Simulation summary

| Compound | Symmetry | System | Theory | Remark | Result | observed |
|---|---|---|---|---|---|---|
| MoCr2C | Cmcm | +0.75% uniaxial strain along [100] | DFT (PBEsol) | - | density of states within about 0.2 eV of the Fermi energy 0.720 states/eV per atom; strain-induced change in total energy 0.563 meV per atom; longitudinal stress in uniaxial tension (+) or compression (−) 2.615 GPa | - |
| intermetallic Ru7Sn3 | C2/m | - | r²SCAN+SOC | - | density of states within about 0.2 eV of the Fermi energy 1.058 states/eV per atom | - |
| Ca2NiN2 | C2/m | - | DFT (r2SCAN) | - | volume 15 Å^3/atom | Ca2NiN2 (I4/mmm): volume 15.56 Å³/atom (297 K, diffraction) |
| intermetallic LaAu2CdGa2 | P-3m1 | +3% uniaxial strain along [0001] | DFT (PBEsol) | - | volume 21 Å^3/atom | - |
| intermetallic Co7Pd | P-6m2 | +0.5% biaxial strain in the (10-10) plane | MEAM (force field) | - | volume 12 Å^3/atom | - |
| thiourea (CH4N2S) | Pnma | at 3 GPa | PBEsol+D3(BJ) | - | calculated E_gap 3.0 eV | - |
| potassium indium fluoride (KInF3) | R-3 | - | hybrid DFT (HSE06) | - | calculated E_g^dir 4.290 eV | - |
| Cu2AgSb | P4/mmm | - | MS0 | doubtful | avg. Fermi velocity v_F 9.943 10⁵ m/s | - |
| MgMn4S3Se2 | R3m | on the lattice of MgCd4S3Se2 | MACE-MPA-0 (machine-learned potential) | - | isotropic shear modulus μ (Hill approximation) 17.46 GPa; isotropic Young's modulus in the Voigt–Reuss–Hill (VRH) scheme 45.00 GPa; single-crystal elastic constant C11 61.87 GPa; single-crystal elastic constant C12 23.92 GPa; single-crystal elastic constant C13 20.00 GPa; single-crystal elastic constant C33 67.84 GPa | - |
| intermetallic Co4Pt5Cu | P4/mmm | +3% biaxial strain in the (001) plane | DFT (PBEsol) | - | volume 13 Å^3/atom | - |
| Pb3ZrTiRuO9 | Amm2 | +1.2% biaxial strain in the (100) plane | WC | - | density of states within about 0.4 eV of the Fermi energy 0.217 states/eV per atom; degree of spin polarisation around E_F -36.16 %; largest local spin magnetic moment μ_spin 1.209 μ_B | - |
| Sn4Se3Te | Cmmm | -1.2% biaxial strain in the (010) plane | DFT (r2SCAN) | - | volume 28 Å^3/atom | - |
| tungsten molybdenum telluride (WMo2Te6) | C2/m | +2.4% biaxial strain in the (001) plane | SCAN+rVV10 | - | calculated E_gap 0.0 eV | - |
| Co3GeSi | Cmcm | -0.8% biaxial strain in the (001) plane | AM05 | - | calculated E_gap 0.0 eV | - |
| rubidium mercury scandium telluride (RbHg2ScTe4) | I222 | - | DFT (r2SCAN) | - | m_h* (harmonic average over directions) 1.620 m_0; isotropic shear modulus μ (Hill approximation) 6.39 GPa; isotropic Young's modulus in the Voigt–Reuss–Hill (VRH) scheme 16.35 GPa; Poisson's ratio ν_H in the Hill approximation 0.279; polycrystalline longitudinal sound velocity 1.965 km/s | - |
| C15 UAl2 | - | - | DFT (r2SCAN) | - | magnetic moment 1.0 μB per atom | - |